Computed values

PBEsol run on ordered Sc0.75Ga0.25N in R-3m, rhombohedral finished: density = 5.035 g/cm³, mean distance to the nearest neighbour = 2.198 Å, lattice constant a = 3.137 Å, lattice constant c = 30.25 Å, mean distance from the Ga site to its 6 nearest neighbours = 2.161 Å
PBE run on Fe2MoB4 in Immm, orthorhombic finished: density = 7.173 g/cm³, mean distance to the nearest neighbour = 1.945 Å, lattice constant a = 2.984 Å, lattice constant b = 3.092 Å, lattice constant c = 12.59 Å, mean distance from the Fe site to its 7 nearest neighbours = 2.137 Å [lab value: a = 2.984, b = 3.128, c = 12.7 Å (diffraction, on the paper's own axes)]
r2SCAN run on SnHf3O8 in P-1, triclinic finished: density = 7.836 g/cm³, mean distance to the nearest neighbour = 2.044 Å, lattice constant a = 5.623 Å, lattice constant b = 8.182 Å, lattice constant c = 8.183 Å
PBEsol run on PbTiBa2O6 in Fm-3m, cubic, -2.4% isotropic strain within the (001) plane finished: density = 7.622 g/cm³, mean distance to the nearest neighbour = 2.140 Å, shortest distance from O to its first shell of neighbours = 1.920 Å, longest distance from O to its first shell of neighbours = 2.202 Å, strain normal to the (001) plane = 1.723 %
PBEsol run on rock-salt NaH, -2.25% isotropic strain within the (001) plane finished: density = 1.496 g/cm³, mean distance to the nearest neighbour = 2.343 Å, shortest distance from Na to its first shell of neighbours = 2.343 Å, longest distance from Na to its first shell of neighbours = 2.426 Å, strain normal to the (001) plane = 1.194 % [lab value: unstrained NaH (rock-salt, Fm-3m): density 1.396 g/cm³]
PBE run on CO2 in Fd-3m finished: density = 2.286 g/cm³, mean distance to the nearest neighbour = 1.374 Å, lattice constant a = 6.347 Å, mean distance from the C site to its 4 nearest neighbours = 1.374 Å [lab value: CO2 (solid, Pa-3): density 1557 kg/m³ (198 K)]
PBE run on α-cristobalite SiO2 in P41212, tetragonal finished: density = 2.188 g/cm³, mean distance to the nearest neighbour = 1.636 Å, lattice constant c = 7.077 Å, shortest distance from Si to another atom = 1.636 Å [lab value: density 2.3 g/cm³ (cristobalite, listed as specific gravity), a = 4.971, c = 6.928 Å (α-cristobalite, 296 K)]
PBEsol run on Co7Mo3Nb2W in R3m, rhombohedral finished: density = 10.85 g/cm³, mean distance to the nearest neighbour = 2.466 Å, lattice constant a = 4.730 Å, lattice constant c = 25.35 Å, mean distance from the W site to its 16 nearest neighbours = 2.765 Å
PBEsol run on TaSi2C3 in P3m1 finished: density = 6.526 g/cm³, mean distance to the nearest neighbour = 1.931 Å, lattice constant a = 3.160 Å, lattice constant c = 16.08 Å, mean distance from the Ta site to its 4 nearest neighbours = 2.065 Å
PBEsol run on In3Y2Cd3 in P-6m2, hexagonal finished: density = 6.927 g/cm³, mean distance to the nearest neighbour = 2.981 Å, lattice constant a = 5.118 Å, lattice constant c = 9.084 Å, mean distance from the Cd site to its first shell of neighbours = 3.244 Å
PBE run on ordered AlP0.5As0.5 in P-4m2, tetragonal finished: density = 2.996 g/cm³, mean distance to the nearest neighbour = 2.418 Å, lattice constant a = 3.972 Å, lattice constant c = 5.616 Å, mean distance from the Al site to its 4 nearest neighbours = 2.433 Å
PBEsol run on galena (PbS) in Fm-3m, cubic finished: density = 7.728 g/cm³, mean distance to the nearest neighbour = 2.951 Å, lattice constant a = 5.902 Å, mean distance from the Pb site to its 6 nearest neighbours = 2.951 Å [lab value: density 7500 kg/m³ (cubic, 299 K), a = 5.936 Å (galena)]
PBE run on cubic perovskite ZrBaO3, R3m symmetry prior to optimization finished: density = 6.042 g/cm³, mean distance to the nearest neighbour = 2.293 Å, lattice constant a = 4.236 Å, shortest distance from Zr to another atom = 2.118 Å [lab value: density 6.23 g/cm³ (cubic perovskite, theoretical density), a = 4.193 Å (cubic perovskite)]
PBEsol run on ZrHf3Si8 in Cm finished: density = 7.373 g/cm³, mean distance to the nearest neighbour = 2.554 Å, lattice constant a = 7.312 Å, lattice constant b = 7.284 Å, lattice constant c = 7.429 Å, β of the conventional cell = 104.3 °
PBE run on SiIn in F-43m finished: density = 4.179 g/cm³, mean distance to the nearest neighbour = 2.642 Å, lattice constant a = 6.101 Å, shortest distance from In to another atom = 2.642 Å
r2SCAN run on Al6N5Sb in Cm, monoclinic finished: density = 3.837 g/cm³, mean distance to the nearest neighbour = 1.953 Å, lattice constant a = 12.44 Å, lattice constant b = 3.221 Å, lattice constant c = 7.887 Å, β of the conventional cell = 104.4 °